Simulation summary

formula & space group & system & functional & result & expt. \\
\hline
BaMn2O3 & Immm & (001) surface, ending in BaO over Mn and, on the other side, ending in Mn over O & r2SCAN+U & mean E$_{surf}$ 0.95 J/m2; empty surface state depth below E$_C$ 0.40 eV; half the trace of the mean surface stress tensor (tensile positive) 2.0 N/m & - \\
lacunar spinel GaV4Se8 & F-43m & - & DFT-r2SCAN & V/N 20.4 Å³/atom & volume = 20.02 Å³/atom (diffraction) \\